Calculations on Mn5TiO12 (manganese titanium oxide) (C2/m) with r2SCAN+U+rVV10 yield a Curie temperature (Tc) of 69 K, a magnetic transition temperature (MFA) of 160 K, a Curie–Weiss θ of 140 K, a spin wave (SW) bandwidth WSW of 45 meV, a quadratic spin-wave dispersion coefficient of 19 meV Å² and an exchange stiffness of 0.59 pJ/m.
With r²SCAN, we obtain for intermetallic Ca3MgCu2 (C2/m) a main component Vzz of the EFG tensor at Mg of -1.40 ×10²¹ V/m², an EFG asymmetry parameter η at the Mg site of 0.85, a magnitude of the Mg quadrupole coupling constant of 6.71 MHz and a Mg NQR frequency ν_NQR (highest line) of 1.82 MHz.
Calculations on AgCmS2 (P21/c) with r²SCAN yield an electron band mass of 0.55 m₀.
With r2SCAN+rVV10, we obtain for InS (R3m) a mean atomic volume of 26 Å^3/atom. Measurements on InS (Pnnm) find a volume of 23.29 Å³/atom (diffraction).
Calculations on RbNaInF5 (rubidium sodium indium fluoride) (C2/c) with r²SCAN yield a nearest-neighbour In–F distance of 2.07 Å, a nearest-neighbour Na–F distance of 2.17 Å and a nearest-neighbour Rb–F distance of 2.82 Å.
Calculations on Ca2GeB2O7 (P-42_1m) with r²SCAN yield a magnitude of the Ge quadrupole coupling constant of 25.4 MHz, a Ge NQR frequency ν_NQR (highest line) of 4.23 MHz, a main component Vzz of the EFG tensor at B of -1.31 ×10²¹ V/m², an EFG asymmetry parameter η at the B site of 0.47, a magnitude of the B quadrupole coupling constant of 1.28 MHz and a B NQR frequency ν_NQR (highest line) of 0.665 MHz.
Calculations on PdI2Br (Pmmn) with r2SCAN+rVV10 yield a N(EF) including spin-orbit coupling of 0.75 per eV per atom.
Calculations on intermetallic CoPd2Pt (P4mm) with r²SCAN yield a cobalt 3d density of states at the Fermi energy per eV per cobalt atom of 1.46, a palladium 4d density of states at the Fermi energy per eV per palladium atom of 0.54 and a platinum 5d density of states at the Fermi energy per eV per platinum atom of 0.50.
Calculations on Hf2TiNi3PdAs4 (Pm) with r²SCAN yield a density of electronic states at εF of 0.17 per eV per atom.
With r²SCAN, we obtain for Pt2InGe2 (platinum indium germanide) (C2/m) a bulk modulus K of 122 GPa.
Calculations on Zr4PdGe (zirconium palladium germanide) (P4/mcc) with r²SCAN yield a mean Bader charge on zirconium atoms of 0.81 e, a mean Bader charge on palladium atoms of -1.61 e and a mean Bader charge on germanium atoms of -1.62 e.
Calculations on Tl2ThTe3 (thallium thorium telluride) (C2/m) with r2SCAN+rVV10 shifted to the HSE06 gap yield a refractive index at 589 nm nearly normal to the ab plane of 3.58, an index of refraction for b-polarized light (589 nm) of 3.60 and a refractive index at 589 nm in a direction 3° from the a axis of 3.69.
With r2SCAN+rVV10 shifted to the HSE06 gap, we obtain for Cs2Hg2CrBr4 (I4/mmm) a long-wavelength limit of the optical refractive index n∞ of 2.10, a high-frequency relative permittivity of 4.43, a n at 589 nm of 2.32, an optical anisotropy Δn in the long-wavelength limit of 0.277, a refractive-index anisotropy at 589 nm of 0.571 and a photon energy at which the direct absorption coefficient reaches 1 μm⁻¹ of 2.32 eV.
With r²SCAN, we obtain for Sr6PN2F3 (C2/m) a number of electrons in occupied 3p states per P atom of 5.0, a normalized first moment of the occupied P 3p projected density of states about the VBM of -0.69 eV, a number of electrons in occupied 2p states per N atom of 4.9, a normalized first moment of the occupied N 2p projected density of states about the VBM of -0.62 eV, a number of electrons in occupied 2p states per F atom of 5.8 and a normalized first moment of the occupied F 2p projected density of states about the VBM of -5.93 eV.
Calculations on Ca3PbPo4 (Pmmm) with r2SCAN+rVV10 yield a hole effective mass along b of 0.059 m₀, a hole mass along the a-axis of 2.1 m₀ and an effective mass of holes in the c direction of 3.0 m₀.
Calculations on BaGe2As2 (P42mc) with r2SCAN+rVV10 yield a mean Bader charge on barium atoms of 1.38 e, a mean Bader charge on germanium atoms of 0.22 e and a mean Bader charge on arsenic atoms of -0.91 e.
With r²SCAN, we obtain for Rb2Pt3US6 (rubidium platinum uranium sulfide) (Fmmm) a stiffness matrix element C11 of 70.2 GPa, a stiffness matrix element C12 of 11.5 GPa, a stiffness matrix element C13 of 40.2 GPa, a stiffness matrix element C22 of 27.9 GPa, a stiffness matrix element C23 of 12.1 GPa and a stiffness matrix element C33 of 73.4 GPa.
Calculations on K2SrSnTe4 (potassium strontium tin telluride) (I-42m) with r2SCAN+rVV10 shifted to the HSE06 gap yield a no(589 nm) of 2.92 and a refractive index for 589 nm light polarised parallel to the c-axis of 2.99.
With r²SCAN, we obtain for intermetallic TaCuAu (P-6m2) an imaginary dielectric function ε2 (interband only) at 0.5 eV of 12, an imaginary dielectric function ε2 (interband only) at 0.75 eV of 13, an imaginary dielectric function ε2 (interband only) at 1 eV of 17, an imaginary dielectric function ε2 (interband only) at 1.25 eV of 21, an imaginary dielectric function ε2 (interband only) at 1.5 eV of 33 and an imaginary dielectric function ε2 (interband only) at 2 eV of 38.
With HSE, we obtain for TlIn2AlF6 (thallium indium aluminum fluoride) (P-1) a calculated Eg^dir of 3.18 eV, a calculated fundamental gap including spin–orbit effects of 2.74 eV and a calculated direct band gap with SOC of 3.05 eV.
Calculations on Bi5Cu4S10 (bismuth copper sulfide) (C2/m) with r²SCAN yield a bulk modulus K of 50 GPa.
With r²SCAN, we obtain for La3Ga2Ge3 (lanthanum gallium germanide) (Cmcm) a nearest-neighbour Ga–Ge distance of 2.66 Å, a NN Ge–Ge separation of 2.66 Å, a nearest-neighbour La–Ga distance of 3.06 Å and a nearest-neighbour La–Ge distance of 3.15 Å.
Calculations on Cs3NaAg2As2 (Pm) with r2SCAN+rVV10 yield a number of electrons in occupied 5p states per Cs atom of 6.0, a normalized first moment of the occupied Cs 5p projected density of states about the VBM of -9.40 eV, a number of electrons in occupied 4d states per Ag atom of 9.8, a normalized first moment of the occupied Ag 4d projected density of states about the VBM of -3.97 eV, a number of electrons in occupied 4s states per As atom of 1.8 and a normalized first moment of the occupied As 4s projected density of states about the VBM of -9.53 eV.
Calculations on Y5CSe4 (I4/m) with r²SCAN yield an imaginary dielectric function ε2 (interband only) at 0.5 eV of 14, an imaginary dielectric function ε2 (interband only) at 0.75 eV of 6.0, an imaginary dielectric function ε2 (interband only) at 1 eV of 4.3, an imaginary dielectric function ε2 (interband only) at 1.25 eV of 3.3, an imaginary dielectric function ε2 (interband only) at 1.5 eV of 2.8 and an imaginary dielectric function ε2 (interband only) at 2 eV of 2.2.